* Mo5Cu (No. 12): SevenNet-0 (machine-learned potential) volume 15.4 Å³/atom
* Pd2Ni3In2 (C2/m): HSE06 volume 14.4 Å³/atom
* MoNi3 (No. 194): MACE-MPA-0 (machine-learned potential) volume 12.0 Å³/atom [experiment: MoNi3 (Pmmn): volume 11.90 Å³/atom (diffraction)]
* Ag4WO5 (I4/m), -1% biaxial strain in the (001) plane: r2SCAN volume 13.6 Å³/atom
* BaRu2Ga5 (No. 71), +1% biaxial strain in the (001) plane: r2SCAN volume 21.3 Å³/atom
* Ti3Co3Ge2Si (No. 189), -3% uniaxial strain along [11-20]: PET-OMat-S (machine-learned potential) volume 13.3 Å³/atom
* SrMg5Se6 (No. 12): PET-OMat-S (machine-learned potential) volume 22.6 Å³/atom
* SnGe4Se2Te3 (R3m): PET-MAD-S 1.6 (machine-learned potential) (remark: doubtful: it relaxed to a cell whose proportions differ from the given one's by over 8%) volume 27.2 Å³/atom
* rock-salt HfN (Fm-3m), +1.2% uniaxial strain along [111]: r2SCAN volume 11.6 Å³/atom [experiment: unstrained HfN (Fm-3m): volume 11.53 Å³/atom (diffraction)]
* Zr3ZnP (Cmcm): r2SCAN (remark: doubtful: it relaxed to a cell whose proportions differ from the given one's by over 8%) volume 20.2 Å³/atom
* Mo3Ag4Cu (No. 10): SevenNet-0 (machine-learned potential) volume 16.1 Å³/atom
* Ca6SnSiO2 (No. 123), -2.4% biaxial strain in the (110) plane: SOGGA11 volume 22.6 Å³/atom
* Pd4Cu3Sn2 (C2/m), +1% biaxial strain in the (100) plane: HSE06 volume 15.3 Å³/atom
* Hf2S3Te (No. 12), -1% uniaxial strain along [010]: r²SCAN+D3(BJ) volume 24.3 Å³/atom
* SrNbNO2 (No. 46), at 5 GPa: MACE-MPA-0+D3(BJ) (machine-learned potential) volume 13.1 Å³/atom
* FeRuPt4Ni4 (No. 99), +1.5% biaxial strain in the (110) plane: MACE-MPA-0 (machine-learned potential) volume 13.6 Å³/atom
* YGa4 (P21/m): PBEsol volume 19.1 Å³/atom
* CsLiTeSe (No. 156): rSCAN volume 37.0 Å³/atom
* Cd6SnSSe6 (No. 160): r2SCAN volume 23.1 Å³/atom
* Zn4As (No. 221): PET-OMAD-S (machine-learned potential) volume 22.0 Å³/atom
* InAl4Sb2As3 (No. 119): r²SCANh+SOC volume 26.3 Å³/atom
* MgCuZn2Se4 (No. 121): PBEsol volume 22.7 Å³/atom
* SnB2TiO6 (No. 148): MACE-MPA-0 (machine-learned potential) volume 11.4 Å³/atom
* Rb2LiScH6 (No. 225): PBEsol volume 14.6 Å³/atom